| Formula | Space group | Case | Theory | Remark | Result | expt. |
|---|---|---|---|---|---|---|
| BaCaSn₂O₆ | Amm2 | - | MACE-MPA-0 (machine-learned potential) | without LO-TO splitting | ω_max(Γ) 721 cm^-1 | - |
| ordered In₀.₈Al₀.₂P | I4̄ | - | SevenNet-0 (machine-learned potential) | - | average volume per atom 25.2 A^3/atom | - |
| CoMoSi2 | P4/mmm | - | DFT (PBE) | - | volumetric mass density 6.975 g/cm^3; mean nearest-neighbour (NN) spacing 2.537 angstrom; unit-cell parameter a 4.104 angstrom; lattice parameter c 2.984 angstrom; avg. NN distance at the Mo site (12 neighbors) 2.658 angstrom | - |
| InGaAlP₃ | Cm | -1.5% uniaxial strain along [010] | DFT (PBE) | - | average volume per atom 22.4 A^3/atom | - |
| In3GaP4 | P-43m | -3% uniaxial strain along [110] | MACE-MPA-0+D3(BJ) (machine-learned potential) | - | lowest optical phonon frequency at Γ (imaginary shown as negative) 62.50 cm^-1 | - |
| HfZr₂Se₆ | C2/m | +2.4% uniaxial strain along [100] | PBE+D3(BJ) | - | E_strained − E_unstrained 4.490 meV atom⁻¹; stress along the uniaxial loading direction (positive for tension) 2.484 GPa | - |
| Cu₁₂Sn₂SiGe | Fmm2 | -3% biaxial strain in the (010) plane | DFT (PBE) | - | average volume per atom 13.4 A^3/atom | - |
| ZrTiNbN₃ | I4mm | +0.5% biaxial strain in the (001) plane | DFT (PBE) | - | strain along the (001) plane normal -0.217 % | - |
| KNaGe₇ | P3m1 | - | PET-OMat-S (machine-learned potential) | - | incompressibility 38 GPa | - |
| Lu2InGaO6 | P-6m2 | - | hybrid DFT (HSE06) | - | theoretical bandgap 3.66 eV | - |
| hcp Pd | P63/mmc | -2% biaxial strain in the (10-10) plane | DFT (r2SCAN) | doubtful | average electron speed at the Fermi level 2.530 10⁵ m/s | - |
| MnN2O6 | Pa-3 | -1% uniaxial strain along [111] | DFT (PBEsol) | - | average volume per atom 12.3 A^3/atom | unstrained MnN2O6 (Pa-3): volume 11.85 Å³/atom (diffraction) |